Simulation summary

At the PW91 level, Ba2ZrTiO6 (P4mm) (started as Cm) shows a calculated band-gap energy of 2.35 eV. Experimentally, Ba2ZrTiO6 (alloy, Pm-3m) has a band gap of 3.3 eV (diffuse reflectance).
According to r²SCAN+D3(BJ), AuGaSeTe (R3m, #160) has a density ρ of 7.758 g/cc, a mean nearest-neighbour (NN) spacing of 2.520 Å, a lattice parameter along the a axis of 3.780 Å, a length of lattice vector c of 24.56 Å and a ⟨d⟩ from the Au site to its 4 NNs of 2.642 Å.